First-principles data

With r2SCAN meta-GGA, we obtain for Rb$_2$GeTeO$_6$ in Imma, no. 74 a ρ$_{calc}$ of 5.56 g/cc, a decomposition energy ΔE$_d$ (compound minus competing phases) of 174 meV atom⁻¹ and an energy of cohesion of 3.93 eV/atom.
With DFT-LDA, we obtain for Ti$_2$TaC$_2$ in C2/c, no. 15 a ρ$_{calc}$ of 8.37 g/cc, a decomposition energy ΔE$_d$ (compound minus competing phases) of 57 meV atom⁻¹ and a total DOS at the Fermi energy of 0.43 per eV per atom.
With vdW-DF-cx, we obtain for NbTe$_5$ in Cmcm, no. 63 a formation energy of -0.22 eV/atom.
With r2SCAN meta-GGA, we obtain for Mn$_3$Ni$_9$Ga$_4$ in P4/mmm, no. 123 a ρ$_{calc}$ of 8.58 g/cc, a decomposition energy ΔE$_d$ (compound minus competing phases) of 7 meV atom⁻¹, an energy of cohesion of 4.29 eV/atom and a total DOS at the Fermi energy of 0.37 per eV per atom.
Calculations on CaNiAl$_2$ in Cmcm, no. 63 with r2SCAN meta-GGA yield an elongation of the Wulff shape of 1.01, a Wulff shape flatness of 1.36, a dominant facet family's share of the equilibrium crystal shape (ECS) area of 21 %, an average surface energy of the equilibrium crystal shape of 1.202 J/m2, a ΔE$_f$ (5 nm particle) of -0.321 eV/atom and an equilibrium crystal shape (ECS) sphericity Ψ of 0.93.
With r2SCAN meta-GGA, we obtain for the (2 0 $\bar{1}$) surface of MnNb$_2$Te$_6$ in C2/m, no. 12 a r2SCAN-calculated hydrogen adsorption energy ΔE_H of 0.35 eV, a r²SCAN adsorption energy of OH of 0.933 eV and a r²SCAN adsorption energy difference ΔE_H − ΔE_OH of -0.58 eV.
Calculations on the (1 3 1) surface of Ti$_4$Ta$_2$C$_5$ in C2/m, no. 12 with r2SCAN meta-GGA yield an electron work function of 3.86 eV.
With r²SCAN+rVV10, we obtain for the (1 0 0) surface of Ag$_2$ZnSnTe$_4$ in I$\bar{4}$, no. 82 (remark: perhaps lowered by a distortion) a specific surface energy of 0.53 J/m2.
With r2SCAN meta-GGA, we obtain for SrMg2Au in Cmcm a computed band gap E$_g$ of 0.00 eV.
Calculations on the (11$\bar{2}$4) surface of ZrBeSi in P6$_3$/mmc, no. 194 with r2SCAN meta-GGA yield a specific surface energy of 2.18 J/m2.
In experiments on WS2 (R3m), the volume is 17.74 Å³/atom (diffraction). Calculations on tungsten disulfide in R3m, no. 160 with HSE06+D3 yield an average volume per atom of 16.7 Å^3/atom.
Calculations on Mn$_2$ScO$_6$ in P$\bar{3}$1m, no. 162 with r2SCAN meta-GGA yield a formation energy of -2.36 eV/atom.
Calculations on TaNi$_7$P$_2$ in I4/mmm, no. 139 with r2SCAN meta-GGA yield a net magnetic moment μ of 0.00 Bohr magnetons per atom.
With r2SCAN meta-GGA, we obtain for the (0001) surface of Cr$_2$ZrO$_8$ in P$\bar{3}$m1, no. 164 (spin polarisation off) an ionization potential (IP) of 8.92 eV.
With HSEsol, we obtain for Mg$_2$CdO$_3$ in P$\bar{3}$m1, no. 164 an average volume per atom of 10.3 Å^3/atom.
Calculations on Ag$_5$Au$_4$ in I4/mmm, no. 139 with r2SCAN meta-GGA yield a formation energy of -0.07 eV/atom.